Simulation summary

## rhombohedral AlBe2NaO4 in #166
r2SCAN meta-GGA results
modulus of rigidity: 133 GPa
modulus of elasticity in tension: 320 GPa

## monoclinic Ga2Mg3BaGe2O10Cl2 in #11
HSE06 with spin-orbit coupling where it matters, at 300 K results
HSE06 electron DOS mass: 0.38 m_0

## rhombohedral AlFeLa2O6 in #148, (01-15) slab
r²SCAN+U results
surface energy σ: 1.46 J/m^2

## trigonal Cd2PbS3 in #164
r2SCAN meta-GGA results
ρ_calc: 6.58 g/cc
energy relative to the most stable decomposition products: 64 meV per atom
cohesive energy (E_coh): 3.00 eV per atom

## Gd2SiO5 in P21/c
an estimate of Ce³⁺'s light (r²SCAN+U ΔSCF and a learned potential's force constants, scaled to measurement) results
estimated Ce³⁺ 5d–4f photoluminescence (PL) energy: 3.16 eV

## orthorhombic Ir3Hg5Te6 in #63
r2SCAN meta-GGA results
ΔH_f: -0.15 eV per atom

## tetragonal Re2V in #139, (102) slab
r2SCAN meta-GGA results
surface energy σ: 3.58 J/m^2

## trigonal In17EuSbSe8S9 in #156
HSE06 hybrid DFT results
theoretical E_g (direct): 1.49 eV

## monoclinic MgY2GeO6 in #14
HSE06 hybrid DFT results
theoretical E_g (direct): 6.77 eV
ρ_calc: 5.65 g/cc
energy relative to the most stable decomposition products: 15 meV per atom

## CsTa2O5F in P41212
a learned potential, on slabs that it relaxed and DFT didn't results
Wulff-averaged surface energy from slabs optimized by a machine learning interatomic potential without DFT relaxation: 1.07 J/m^2
surface area share of the dominant form in the equilibrium morphology (slabs relaxed by ML potential, not DFT): 35 %
equilibrium morphology flatness from MLFF-optimised slabs without DFT re-optimisation: 1.09
elongation of the equilibrium crystal shape from slabs relaxed with a machine-learned potential rather than DFT: 1
Wulff shape sphericity (MLIP-relaxed slabs, no DFT relaxation): 0.96

## tetragonal TlNi2P2 in #139
r2SCAN meta-GGA results
ρ_calc: 6.98 g/cc
energy relative to the most stable decomposition products: 109 meV per atom
cohesive energy (E_coh): 3.91 eV per atom
N(E_F): 0.44 per eV per atom

## trigonal Zn3Ir2Ni8Sr6NaSi2 in #164, element: Na
r²SCAN+rVV10 results
main component V_zz of the sodium EFG tensor: -0.01 10²¹ V/m²
EFG asymmetry parameter η at Na: 0.00
magnitude of eQV_zz/h for ²³Na: 0.03 MHz
ν_NQR(²³Na): 0.02 MHz

## trigonal Nb10Ge7 in #162, (20-21) slab
r2SCAN meta-GGA results
E_vac − E_F: 4.15 eV

## LaLuSi2B2O10 in Pc
HSE06 hybrid DFT results
volume per atom: 10.9 Å3/atom

## CaMgS2 in R-3m
r²SCAN+rVV10 results
theoretical E_g (direct): 4.16 eV

## CdSiP2 in I-42d
r2SCAN meta-GGA results
B_0: 83 GPa
expt.: bulk modulus 97 GPa (chalcopyrite)